Calculated properties

AgCuZnGeTe4 [I-4, tetragonal] was studied in DFT (r2SCAN), where its net magnetic moment μ equals 0.0 μB per atom.
RhCu7 [Fm-3m] was studied in DFT (r2SCAN), where its bulk elastic modulus equals 176 GPa.
Within DFT (r2SCAN), Ho4AsS3 [Pm-3m] is found to have a relative excess of the density of states just below the Fermi level over that just above of -9 % and an electronic density of states N(E) just above or just below E_F, whichever is smaller of 0.33 per eV per atom.
Within DFT (r2SCAN), FeCu2Al4 [I4/mmm, tetragonal] is found to have a calculated VBM–CBM gap of 0.0 eV.
CuAuSn [I4/mmm, tetragonal] was studied in DFT (PBEsol), where its volume per atom equals 18 Å3/atom.
tetragonal Bi4Ti3O12 was studied in DFT (r2SCAN) (remark: the crystal is unstable), where its ΔE for O2 release equals 3.91 eV per molecule.
Within GW (G₀W₀@HSE06), red ZnP2 is found to have a calculated VBM–CBM gap of 2.4 eV. As measured, it has a band gap of 2.21 eV (optical spectra).
Within r²SCAN+rVV10, ZrTaTe4 [P-3m1, trigonal] is found to have a bulk elastic modulus of 31 GPa.
LaPdSn2 [Cmcm, orthorhombic] was studied in DFT (r2SCAN), where its volume per atom equals 25 Å3/atom.
the (001) D022-TiGa3 surface [I4/mmm, tetragonal] was studied in DFT (r2SCAN), where its surface energy equals 1.6 J/m2.
Within r²SCAN+rVV10, Sb6O13 [Imm2, orthorhombic] is found to have a volume per atom of 14 Å3/atom.
Within derived from the RPA on the spins' coupling (on r²SCAN+U's orbitals), UMoO5 [Pcca, orthorhombic] is found to have an energy gain of the best antiparallel spin arrangement over parallel alignment in the random phase approximation of 3 meV per magnetic atom.